Calculated properties

r2SCAN predicts that HfSnSi2CGe3 (Cm) has a V/N of 20.1 Å³/atom.

PET-OMat-S (machine-learned potential) gives In2AlAs2Sb (Imm2) a V/N of 29.7 Å³/atom.

r2SCAN gives InGa4As4P (Imm2) a V/N of 23.3 Å³/atom.

r2SCAN gives Mg3Cd3Zn4Sn2 (I4/mmm) a V/N of 19.8 Å³/atom.

r2SCAN predicts that Be2CdHgSe4 (I-4) has a V/N of 22.3 Å³/atom.

BLYP gives LuIrF6 (R-3) a V/N of 15.7 Å³/atom.

PBEsol gives ZnInGa (P4/nmm) a V/N of 19.2 Å³/atom.

r²SCAN+SOC gives WTa (Fd-3m) a V/N of 16.8 Å³/atom.

rVV10 predicts that Na2ScO6Cl (R-3) has a V/N of 10.5 Å³/atom.

mBEEF predicts that Ba2Nb2O7 (C2/m) (under uniaxial strain of -3% in the [010] direction) has a V/N of 20.4 Å³/atom.

PBEsol gives Sc3In3AlGaN8 (P2/m) a V/N of 11.2 Å³/atom.

PBEsol gives Hg4Si3GeSe4 (Cm) a V/N of 22.6 Å³/atom.

rev-vdW-DF2 gives ZrAl2Si (Cmcm) a V/N of 16.9 Å³/atom.

PET-OMat-S (machine-learned potential) gives Cs6Au2IBr3 (C2) a V/N of 52.6 Å³/atom.

PBEsol predicts that Sr3Ti2SnO9 (P-3m1) (under uniaxial strain of -3.6% in the [11-20] direction) has a V/N of 12.1 Å³/atom.

PBEsol gives 2H-AgAlO2 (biaxial ε∥ = -1%, (0001) plane) a V/N of 10.8 Å³/atom. In experiments on unstrained AgAlO2 (P63/mmc), the volume is 11.09 Å³/atom (diffraction).